First-principles data

According to SevenNet-0 (machine-learned potential), gold ((111) biaxial strain, ε = +1.5%) has a strain energy per atom of 1.257 meV atom⁻¹ and an average in-plane stress (tensile positive) of 0.772 GPa.
According to vdW-DF3-opt2, CuAu5 (Cmmm) has a density of electronic states g(E) within roughly 0.2 eV on either side of the Fermi level of 0.268 states/eV per atom.
At the HSE06 hybrid DFT level, RaSnF6 (R-3) shows a calculated smallest direct gap of 7.739 eV.
At the MS1 level, Mo6RuNi (Pm-3) shows a density of electronic states g(E) within roughly 0.2 eV on either side of the Fermi level of 1.183 states/eV per atom.
At the PET-OMat-S (machine-learned potential) level, ordered MgMnSe0.5Te1.5 (P-4m2) (with the lattice vectors of Mg2Zn2SeTe3) shows a minimum optical phonon frequency ω_min at the Γ point (imaginary modes negative) of 37.26 1/cm.
According to DFT (PBEsol), NbW (P4/nmm) has a bulk modulus of 248 GPa.
According to vdW-DF3-opt2, LaAg2GeSi (I4mm) has a formation energy of -0.49 eV per atom.
According to DFT (PBEsol), Fr2KLaI6 (Fm-3m) has a minimum optical phonon frequency ω_min at the Γ point (imaginary modes negative) of -25.06 1/cm, an average high-frequency dielectric constant of 3.340, a polarization-averaged long-wavelength refractive index of 1.828 and a signed birefringence (n_ε − n_ω) of 0.000.
According to rVV10, 1T-tantalum disulfide (P-3m1) (uniaxial strain ε = +1.2% along [11-20]) (remark: without LO-TO splitting) has a highest optical phonon frequency at Γ of 358 1/cm. Experiment gives unstrained TaS2 (2H, P63/mmc) a highest zone-centre phonon of 400 cm⁻¹ (Raman spectroscopy).
At the r2SCAN meta-GGA level, Ga3AlN3As (Pm) (+1.2% biaxial strain in the (001) plane) shows a density of electronic states g(E) within roughly 0.2 eV on either side of the Fermi level of 0.033 states/eV per atom, a strain energy per atom of 3.434 meV atom⁻¹ and an average in-plane stress (tensile positive) of 3.359 GPa.
According to r2SCAN meta-GGA, MnMo4 (R-3m) (remark: not the ground state) has a density ρ of 9.542 g/cc, an average nearest-neighbor distance of 2.658 Å, a cell parameter a of 4.426 Å, a unit-cell edge length c of 13.50 Å and a ⟨d⟩ from the Mn site to its 8 NNs of 2.736 Å.
At the HSE06 hybrid DFT level, SrCaMgPAs (Cmc21) (remark: without LO-TO splitting) shows a highest optical phonon frequency at Γ of 337 1/cm.
According to MACE-MPA-0 (machine-learned potential), Sc3InB4 (Pmmm) (remark: doubtful: it relaxed to a cell whose proportions differ from the given one's by over 8%) has a polycrystalline shear modulus in the Voigt-Reuss-Hill approximation of 76.22 GPa, a Young's modulus E in the Hill approximation of 185.8 GPa, a Poisson's ratio from the Hill-averaged bulk and shear moduli of 0.219, a v_L (polycrystal) of 6.788 km s⁻¹, a polycrystalline transverse sound velocity of 4.072 km s⁻¹ and an elastic-constant Debye temperature T_D of 567.1 K.
At the DFT (PBEsol) level, TiAuIn2 (P4/mmm) (uniaxial strain ε = -3.6% along [001]) shows a density of electronic states g(E) within roughly 0.2 eV on either side of the Fermi level of 0.524 states/eV per atom, a mean magnitude of the group velocity on the Fermi surface of 4.309 10⁵ m/s, a strain energy per atom of 7.650 meV atom⁻¹ and a uniaxial tensile stress (negative in compression) of -3.372 GPa.
According to PET-MAD-S 1.6 (machine-learned potential), ZrTaSn2S8 (C2/m) has a formation energy of -1.01 eV per atom.
According to r2SCAN meta-GGA, ordered PbS0.75Se0.25 (Pmmm) has a volume per atom of 27.4 Å3/atom.